Calculated properties

Formula  Space group  System  expt.  Method  Remark  Result
ε-Ti2N  P42/mnm  -  formation enthalpy = -397.4 kJ/mol (handbook value quoted as experimental)  r2SCAN+rVV10  -  formation energy -1.51 eV per atom
SrRh2Ga2  Fddd, orthorhombic  -  -  r2SCAN meta-GGA  -  net magnetic moment 0.00 μB per atom
HgTe  P3221  -  HgTe (F-43m): volume = 33.70 Å³/atom (diffraction)  HSE06+D3  -  volume 29.2 Å³ per atom
sinoite (Si2ON2)  -  Fe at an interstitial site (Fe_i)  -  the study of a defect (r2SCAN, against HSE06's band edges)  -  defect's formation energy in mid-gap, under the growth that favours it 3.50 eV; interstitial's formation energy in mid-gap, from its element 3.50 eV
B2 GdZn  -  -  -  r2SCAN meta-GGA  -  theoretical band gap 0.00 eV
ScHfSn  P4/nmm  -  -  r2SCAN meta-GGA  -  net magnetic moment 0.00 μB per atom
Mg7Au2In  C2/m  -  -  r2SCAN meta-GGA  -  formation energy -0.34 eV per atom
Rb3OF  C2/c, monoclinic  -  -  r2SCAN meta-GGA  -  elongation of the equilibrium shape 1.442; flatness of the equilibrium shape 1; share of the equilibrium shape on its main form of face 62 %; mean surface energy of the equilibrium shape 0.16 J/m²; formation energy of a 5 nm particle -1.688 eV per atom; sphericity of the equilibrium shape 0.86
Ge2Te2Se  Fdd2, orthorhombic  -  -  r2SCAN+rVV10  -  bulk modulus 13 GPa
Ga7Rh8RuF48  R-3, rhombohedral  -  -  r2SCAN0  -  theoretical band gap 4.10 eV
SrLa4Pt4  Pnma, orthorhombic  no spin  -  r2SCAN meta-GGA  -  density 9.91 g/cm³; cohesive energy 5.55 eV/atom; states at Fermi level 0.745 per eV per atom
Na2CeMnO4  P2/m, monoclinic  -  -  r2SCAN+U  -  shear modulus 46 GPa; Young's modulus 118 GPa
ZrW2O8  C2/c  face: (1 1 0)  -  a search for surface states (r2SCAN)  -  theoretical part of the gap that surface states fill 0.65 eV; theoretical reach of filled surface states into the gap 0.63 eV; theoretical reach of empty surface states into the gap 0.02 eV
Co5Ir3  C2/c, monoclinic  -  -  r2SCAN meta-GGA  -  volume 12.2 Å³ per atom
Cu2HgGeTeSe3  Cm, monoclinic  -  -  r2SCAN meta-GGA  -  shear modulus 24 GPa; Young's modulus 63 GPa
brannerite-type MgV2O6  -  (001) facet  -  r2SCAN+rVV10  -  surface energy 0.76 J/m²
Hf24SnSi15  Imm2, orthorhombic  (110) facet  -  r2SCAN meta-GGA  -  surface energy 2.10 J/m²
GaAl3Sb4  P-43m, cubic  Cd-for-Al substitution (CdAl)  -  r2SCAN+rVV10, against HSE06's band edges  -  defect's acceptor level, above the valence-band top 0.10 eV; defect's deepest level, from the nearer band edge 0.10 eV
Cu2BeSnTe4  I-4, tetragonal  (101) facet  -  r2SCAN+rVV10  -  surface energy 0.55 J/m²
Mg8Cd8O15Te  P1, triclinic  -  -  r2SCANh  -  net magnetic moment 0.00 μB per atom
wolframite-type MgWO4  P2/c  -  band gap = 4.06 eV (wolframite, direct, optical absorption)  r2SCAN meta-GGA  -  theoretical least direct gap 3.88 eV; theoretical band gap with spin-orbit coupling 3.78 eV
CuSn2Sb3  Cc, monoclinic  (13-1) facet  -  r2SCAN meta-GGA  -  surface energy 0.50 J/m²
Bi3O2S3  I4/mmm, tetragonal  Mg at an interstitial site (Mg_i)  -  the study of a defect in HSE06 (with r2SCAN+rVV10's lattice and size correction)  -  defect's donor level by HSE06, below the conduction-band bottom 0.15 eV; defect's deepest level by HSE06, from the nearer band edge 0.32 eV
Sb2TeS5  P21/m, monoclinic  (100) facet  -  r2SCAN+rVV10  -  ionization potential 5.73 eV
K2Ba2Pt  P-3m1  -  -  r2SCAN+rVV10  -  volume 55.7 Å³ per atom
Hg2CdTe3  Cc, monoclinic  (010) facet  -  r2SCAN meta-GGA  on the HgCdTe2 side of (010), next to Hg and Te  barrier to splitting gaseous H2 in r2SCAN 1.186 eV; energy of H2's fragments side by side in r2SCAN 0.89 eV; transition-state energy for splitting H2 in r2SCAN 1.19 eV
Ca7PbZn24O32  P1, triclinic  -  -  B3LYP  -  formation energy -1.91 eV per atom
Y4IrTe3  Cmmm, orthorhombic  -  -  r2SCAN+rVV10  -  formation energy -1.40 eV per atom
Ba2Sn  Pnma, orthorhombic  -  -  G0W0 with spin-orbit coupling  -  theoretical band gap 0.41 eV
BaAl(BO3)F2  P-62c, hexagonal  -  -  r2SCAN+rVV10  -  shear modulus 46 GPa; Young's modulus 116 GPa
HfAs2  P4/nmm, tetragonal  -  -  r2SCAN meta-GGA  -  bulk modulus 122 GPa
InP3O9  Cc, monoclinic  -  -  HSE06 with spin-orbit coupling where it matters, over all directions  -  mean electron effective mass 0.60 electron masses